Calculated properties

C6 Ca1 (P6/mmm, #191) by anisotropic Eliashberg theory in PBEsol → superconducting critical temperature Tc (anisotropic Migdal–Eliashberg) 15.7 K; vs expt.: C6 Ca1 (R-3m): superconducting temperature 11.5 K (first stage)
C2 K2 O6 Pb1 (R-3m, #166) by DFT-r2SCAN → formation enthalpy -1.71 eV per atom
Re3Ir4Cu (P-6m2) by DFT-r2SCAN → formation enthalpy -0.15 eV per atom
Pd3H4 (Pm-3m) by DFT-r2SCAN → density 8.72 g cm⁻³, energy relative to the most stable decomposition products 65 meV/atom, D(EF) 0.12 per eV per atom
Hf1 O4 Ti1 (C2/c, #15) by DFT-r2SCAN → bulk modulus B 233 GPa; vs expt.: Hf1 O4 Ti1 (columbite-type (alpha-PbO2), disordered cations, Pbcn): bulk modulus 147 GPa (ceramic, 300 K, high-pressure x-ray diffraction)
F1 O5 Ti2 Y1 (Pmc2_1, #26) by DFT-r2SCAN → density 4.29 g cm⁻³, energy relative to the most stable decomposition products 82 meV/atom, cohesion energy 6.72 eV per atom
N1 Ta2 (P-3m1, #164) by r2SCAN, from the optical spectrum → ħω_p (Drude) 6.33 eV
ErVO4 (I41/amd) by DFT-r2SCAN (remark: 4f levels left out) → computed min. direct gap 3.33 eV
Ge2 Ni1 Se4 (P2/m, #10) by DFT-r2SCAN → ε∞ 9.25
Al1 Cu1 F6 K2 (Fm-3m, #225) by DFT-r2SCAN → net magnetization 0.00 Bohr magnetons per atom
Ca1 Cd1 Pt1 (Pnma, #62) by r2SCAN, from the Fermi surface → mean plasma frequency 4.44 eV
Li2MgSn3 (P-3m1) by DFT-r2SCAN → density 5.04 g cm⁻³, energy relative to the most stable decomposition products 64 meV/atom, cohesion energy 2.66 eV per atom, D(EF) 0.31 per eV per atom